Computed values

Task: estimate the r2SCAN result for Ti2Ni3Cu3 [Pmm2].
Answer: density 8.01 g/cm³, energy above competing phases 32 meV/atom, cohesive energy 4.64 eV/atom and states at Fermi level 0.47 per eV per atom

Q: What does r²SCAN's bands fitted to HSE06's (with spin-orbit coupling) give for ordered ZnSe<sub>0.75</sub>S<sub>0.25</sub> [No. 160] (temperature: 600, bands: hse06, doping: 19)?
A: The band gap of the bands used, in HSE06 with spin-orbit coupling, negative for an overlap is 2.40 eV.

Task: estimate the r²SCAN+rVV10 result for Cu3VSe4 [P-43m].
Answer: lattice thermal conductivity along a at 300 K by the Boltzmann equation in r2SCAN 7.80 W/(m K), lattice thermal conductivity along b at 300 K by the Boltzmann equation in r2SCAN 7.80 W/(m K), lattice thermal conductivity along c at 300 K by the Boltzmann equation in r2SCAN 7.80 W/(m K), free path beyond which half of the heat is carried at 300 K by the Boltzmann equation in r2SCAN 130.3 nm, mean lattice thermal conductivity with one isotope of each element at 300 K by the Boltzmann equation in r2SCAN 7.98 W/(m K) and share of the heat-carrying phonons' scattering that is by four-phonon collisions at 300 K by the Boltzmann equation in r2SCAN 13.0 %
Measurements on it find a thermal conductivity of 7.07 W/(m K) (polycrystal, 99% dense, 323 K, less the electrons' part, laser flash with Dulong-Petit heat capacity).

Task: estimate the r²SCAN+rVV10 result for NaCdCl<sub>3</sub> [No. 62].
Answer: density 3.29 g/cm³, energy above competing phases 66 meV/atom and cohesive energy 2.93 eV/atom

Q: What does rev-vdW-DF2 give for PtBi<sub>2</sub> [No. 157]?
A: The density is 12.86 g/cm³, the energy above competing phases is 16 meV/atom and the states at Fermi level is 0.33 per eV per atom.
Experiment gives PtBi2 (pyrite, Pa-3) a density of 13.526 g/cm³ (298 K).

Q: What does HSE06 give for ordered Hg<sub>0.5</sub>Cd<sub>0.5</sub>O [No. 12] (temperature: 300)?
A: The lattice thermal conductivity in its best direction at 300 K by the Boltzmann equation in HSE06 is 12.46 W/(m K), the mean lattice thermal conductivity with one isotope of each element at 300 K by the Boltzmann equation in HSE06 is 9.05 W/(m K), the share of the heat-carrying phonons' scattering that is by four-phonon collisions at 300 K by the Boltzmann equation in HSE06 is 9.4 %, the free path beyond which half of the heat is carried at 300 K by the Boltzmann equation in HSE06 is 52.2 nm, the lattice thermal conductivity along a at 300 K by the Boltzmann equation in HSE06 is 7.22 W/(m K) and the lattice thermal conductivity along b at 300 K by the Boltzmann equation in HSE06 is 7.22 W/(m K).

Q: What does Boltzmann equation in r²SCAN+U give for Bi2NiO6 [P42/mnm] (remark: without scattering by spins)?
A: The ratio of the best direction's lattice thermal conductivity to the worst's at 300 K by the Boltzmann equation in r2SCAN+U is 1.05, the lattice thermal conductivity in its worst direction at 300 K by the Boltzmann equation in r2SCAN+U is 10.72 W/(m K), the mean lattice thermal conductivity at 300 K by the Boltzmann equation in r2SCAN+U is 10.89 W/(m K) and the mean lattice thermal conductivity in r2SCAN+U at 300 K in grains of 50 nm is 5.4 W/(m K).

Q: What does r²SCAN+U give for Tl<sub>2</sub>Cu<sub>3</sub>(SeO<sub>3</sub>)<sub>6</sub> [No. 2] (remark: with a line 96% as strong at 721 cm⁻¹)?
A: The frequency of the strongest infrared line is 639 cm⁻¹.

Task: estimate the a learned potential, Reuss's bound at 300 K, on a structure that the potential relaxed and DFT didn't result for Co<sub>3</sub>Be<sub>2</sub>B [No. 65].
Answer: Reuss bulk modulus at 300 K by a learned potential 214.0 GPa

Q: What does r2SCAN give for Cs<sub>5</sub>Bi<sub>2</sub> [No. 72]?
A: The density is 4.54 g/cm³, the energy above competing phases is 39 meV/atom, the cohesive energy is 1.61 eV/atom and the states at Fermi level is 1.12 per eV per atom.

Q: What does r2SCAN give for Ba<sub>6</sub>SnNb<sub>4</sub>O<sub>18</sub> [No. 166]?
A: The lattice thermal conductivity in its best direction at 300 K by the Boltzmann equation in r2SCAN is 3.35 W/(m K).

Task: estimate the r²SCAN+rVV10 result for FeCo3Al2 [P4/mmm].
Answer: bulk modulus 194 GPa

Task: estimate the HSE06 result for PaMoO<sub>5</sub> [No. 15].
Answer: calculated least direct gap 1.15 eV, calculated band gap with spin-orbit coupling 1.10 eV, density 6.98 g/cm³ and energy above competing phases 75 meV/atom

Q: What does r²SCAN, for the best-conducting or the mean polarisation give for HoMnGe [No. 62] (remark: above a zero of ε1 at 0.33 eV that is too damped to count)?
A: The energy of the lowest plasmon for the best-conducting or the mean polarisation is 15.65 eV.

Q: What does r²SCAN+D4 give for GaTe [No. 160]?
A: The lattice thermal conductivity along a at 300 K by the Boltzmann equation in r2SCAN is 18.40 W/(m K), the lattice thermal conductivity along b at 300 K by the Boltzmann equation in r2SCAN is 18.40 W/(m K), the lattice thermal conductivity along c at 300 K by the Boltzmann equation in r2SCAN is 1.37 W/(m K), the share of the heat-carrying phonons' scattering that is by four-phonon collisions at 300 K by the Boltzmann equation in r2SCAN is 13.1 %, the free path beyond which half of the heat is carried at 300 K by the Boltzmann equation in r2SCAN is 115.4 nm and the mean lattice thermal conductivity with one isotope of each element at 300 K by the Boltzmann equation in r2SCAN is 13.34 W/(m K).
Experimentally, GaTe (C2/m) has a thermal conductivity of 8 W/(m K) (single crystal, 300 K, laser flash).

Task: estimate the Boltzmann equation in the hybrid HSE06, with O's mass set to 4 result for LiNbO3-type ZnSnO<sub>3</sub> (temperature: 300, mass of: O, mass: 4.0).
Answer: mean lattice thermal conductivity at 300 K by the Boltzmann equation in HSE06, with one element's mass changed 13.29 W/(m K), lattice thermal conductivity in its best direction at 300 K by the Boltzmann equation in HSE06, with one element's mass changed 14.24 W/(m K), lattice thermal conductivity in its worst direction at 300 K by the Boltzmann equation in HSE06, with one element's mass changed 12.81 W/(m K), ratio of the best direction's lattice thermal conductivity to the worst's at 300 K by the Boltzmann equation in HSE06, with one element's mass changed 1.11, mean lattice thermal conductivity with one isotope of each element at 300 K by the Boltzmann equation in HSE06, with one element's mass changed 13.72 W/(m K) and mean width of the phonons, as a share of their frequency, at 300 K by the Boltzmann equation in HSE06, with one element's mass changed 1.70 %

Q: What does r²SCANh give for Ba<sub>2</sub>SrTeO<sub>6</sub> [No. 148]?
A: The calculated least direct gap is 5.41 eV, the density is 6.16 g/cm³ and the energy above competing phases is -46 meV/atom.

Q: What does r2SCAN give for Pd<sub>4</sub>Ge [No. 114]?
A: The spin polarisation of the current, negative for the minority spin is 0.00 %, the lowest plasma frequency of any direction is 2.62 eV, the highest plasma frequency of any direction is 3.90 eV, the resistivity times mean free path is 17.4 10⁻¹⁶ Ω m², the resistivity times mean free path, along the best axis is 14.2 10⁻¹⁶ Ω m² and the resistivity times mean free path, along the worst axis is 31.5 10⁻¹⁶ Ω m².

Q: What does GW (G0W0@r²SCAN) give for β-NaFeO2-type MgSiN<sub>2</sub> (start: r²SCAN)?
A: The calculated band gap is 6.28 eV.
Experimentally, MgSiN2 (Pna21) has a band gap of 5.6 eV (wurtzite-type superstructure, orthorhombic, powder, X-ray absorption and emission spectroscopy).

Task: estimate the Boltzmann equation in the hybrid HSE06 result for Zn<sub>4</sub>BeS<sub>5</sub> [No. 119].
Answer: share of the lattice thermal conductivity that is tunnelling between modes at 300 K by the Boltzmann equation in HSE06 0.79 %, ratio of the best direction's lattice thermal conductivity to the worst's at 300 K by the Boltzmann equation in HSE06 1.36, lattice thermal conductivity in its worst direction at 300 K by the Boltzmann equation in HSE06 15.47 W/(m K), mean width of the phonons, as a share of their frequency, in HSE06 at 300 K 1.3 % and mean lattice thermal conductivity at 300 K by the Boltzmann equation in HSE06 19.22 W/(m K)

Task: estimate the Boltzmann equation in r²SCAN result for ilmenite-type ZnGeO<sub>3</sub> [No. 148].
Answer: share of the lattice thermal conductivity that is tunnelling between modes at 300 K by the Boltzmann equation in r2SCAN 3.87 %, ratio of the best direction's lattice thermal conductivity to the worst's at 300 K by the Boltzmann equation in r2SCAN 1.49, lattice thermal conductivity in its worst direction at 300 K by the Boltzmann equation in r2SCAN 7.15 W/(m K), mean width of the phonons, as a share of their frequency, at 300 K by the Boltzmann equation in r2SCAN 1.80 % and mean lattice thermal conductivity in r2SCAN at 300 K 9.5 W/(m K)

Task: estimate the r²SCAN+rVV10, with HSE06's ε∞ result for Gd<sub>3</sub>ScO<sub>6</sub> [No. 36].
Answer: highest vibration at Γ, with the longitudinal shift 688 cm⁻¹

Q: What does G0W0@r²SCAN give for MoBe<sub>3</sub> [No. 166]?
A: The lifetime of electrons at 2 eV by G0W0 is 8.9 fs, the inelastic mean free path of electrons at 2 eV by G0W0 is 3.4 nm, the inelastic mean free path of electrons at 5 eV by G0W0 is 0.9 nm, the lifetime of holes at 2 eV by G0W0 is 11.6 fs and the inelastic mean free path of holes at 2 eV by G0W0 is 3.5 nm.

Task: estimate the r2SCAN result for Mg<sub>2</sub>IrIn [No. 194].
Answer: density 7.70 g/cm³, cohesive energy 3.61 eV/atom and states at Fermi level 0.448 per eV per atom